DFT results

- α-copper indium selenide: AM05 longitudinal sound speed 3.98 km/s, shear wave velocity 2.02 km/s, Debye temperature 230 K [experimental value: longitudinal speed of sound = 3.77 km/s (diamond-like, literature experiment), transverse speed of sound = 1.982 km/s (polycrystal, 295 K, ultrasonic pulse-echo), Debye temperature = 221.9 K (chalcopyrite)]
- CuInTe2 (space group I-42d): vdW-DF-cx longitudinal sound speed 3.52 km/s, shear wave velocity 1.78 km/s, Debye temperature 189 K [experimental value: longitudinal speed of sound = 3.516 km/s (polycrystal, 295 K, ultrasonic pulse-echo), transverse speed of sound = 1.853 km/s (polycrystal, 295 K, ultrasonic pulse-echo), Debye temperature = 195.1 K (T to 0 K limit)]
- B1 lithium chloride: optB88-vdW longitudinal sound speed 5.61 km/s, shear wave velocity 3.34 km/s, Debye temperature 431 K [experimental value: longitudinal speed of sound = 5.17 km/s (rock salt, 300 K, Hill average of single-crystal constants, ultrasonic pulse), transverse speed of sound = 3.046 km/s (rock salt, 295 K, Hill average of measured single-crystal constants, ultrasonic pulse), Debye temperature = 429 K (rocksalt, calorimetric, low-temperature limit)]
- rock-salt europium monotelluride (space group Fm-3m): rVV10 longitudinal sound speed 3.24 km/s, shear wave velocity 1.91 km/s, Debye temperature 187 K [experimental value: Debye temperature = 134 K (NaCl type, 298 K, diffraction, X-ray Debye-Waller factors)]
- villiaumite (sodium fluoride): optB86b-vdW longitudinal sound speed 5.75 km/s, shear wave velocity 3.44 km/s, Debye temperature 485 K [experimental value: longitudinal speed of sound = 5.66 km/s (rock salt, polycrystal), transverse speed of sound = 3.33 km/s (cubic, single crystal, 298 K), Debye temperature = 492 K (from elastic constants at 4.2 K)]
- La$_2$O$_2$(SO$_4$) (lanthanum oxysulphate) (space group C2/c): revTPSS longitudinal sound speed 5.40 km/s, shear wave velocity 2.70 km/s, Debye temperature 374 K [experimental value: Debye temperature = 360 K (powder, calorimetric, common value for Y, La and Eu compounds, +/-50 K, heat-pulse calorimetry)]
- C15 ZrZn2 (space group Fd-3m): MS2 longitudinal sound speed 5.31 km/s, shear wave velocity 3.09 km/s, Debye temperature 404 K [experimental value: Debye temperature = 327 K (cubic Laves phase, MgCu2 type, polycrystal, calorimetric, at 0 K, zero field)]
- zinc-blende aluminum monophosphide (space group F-43m): r2SCAN+rVV10 longitudinal sound speed 8.24 km/s, shear wave velocity 4.66 km/s, Debye temperature 560 K [experimental value: Debye temperature = 687 K (300 K)]
- hexagonal close-packed lutecium: vdW-DF2 longitudinal sound speed 2.99 km/s, shear wave velocity 1.76 km/s, Debye temperature 186 K [experimental value: longitudinal speed of sound = 2.765 km/s (293 K), transverse speed of sound = 1.574 km/s (293 K), Debye temperature = 190 K (low-temperature limit)]
- RuIn$_3$ (space group P4$_2$/mnm): vdW-DF2 longitudinal sound speed 3.78 km/s, shear wave velocity 2.16 km/s, Debye temperature 241 K [experimental value: Debye temperature = 258 K (single crystal, calorimetric, specific heat)]
- α-potassium lutetium double tungstate: vdW-DF-cx longitudinal sound speed 4.54 km/s, shear wave velocity 2.32 km/s, Debye temperature 323 K [experimental value: Debye temperature = 303 K (calorimetric, T^3 term of the low-temperature heat capacity)]
- alpha-titanium aluminium carbide 312: BEEF-vdW longitudinal sound speed 8.84 km/s, shear wave velocity 5.51 km/s, Debye temperature 774 K [experimental value: longitudinal speed of sound = 8880 m/s (312 MAX phase), transverse speed of sound = 5440 m/s (312 MAX phase), Debye temperature = 758 K (polycrystal, from elastic constants, ultrasonic pulse-echo)]
- B20 iron monogermanide (space group P2$_1$3): BLYP longitudinal sound speed 4.83 km/s, shear wave velocity 2.62 km/s, Debye temperature 362 K [experimental value: Debye temperature = 390 K (cubic B20, single crystal, calorimetric, low-temperature specific heat)]
- Li$_2$MoO$_4$ (lithium orthomolybdate) (space group R-3): rVV10 longitudinal sound speed 4.83 km/s, shear wave velocity 2.36 km/s, Debye temperature 327 K
- zinc-blende boron monophosphide (space group F-43m): rVV10 longitudinal sound speed 11.3 km/s, shear wave velocity 7.45 km/s, Debye temperature 1061 K [experimental value: Debye temperature = 985 K]
- CsCl-type TiFe: MS2 longitudinal sound speed 7.50 km/s, shear wave velocity 4.43 km/s, Debye temperature 625 K [experimental value: Debye temperature = 529 K (CsCl type, Mossbauer lattice temperature from 78-295 K slope, bare Fe atom mass assumed, 57Fe Mossbauer recoil-free fraction)]
- gamma-lithium aluminium oxide: vdW-DF2 longitudinal sound speed 8.18 km/s, shear wave velocity 4.71 km/s, Debye temperature 700 K [experimental value: LiAlO2 (phase not stated): Debye temperature = 676 K (calorimetric, low-temperature heat capacity)]
- Tl2Ba2CaCu2O8 (space group I4/mmm): r2SCAN+D3 longitudinal sound speed 4.73 km/s, shear wave velocity 2.63 km/s, Debye temperature 356 K [experimental value: Debye temperature = 254 K]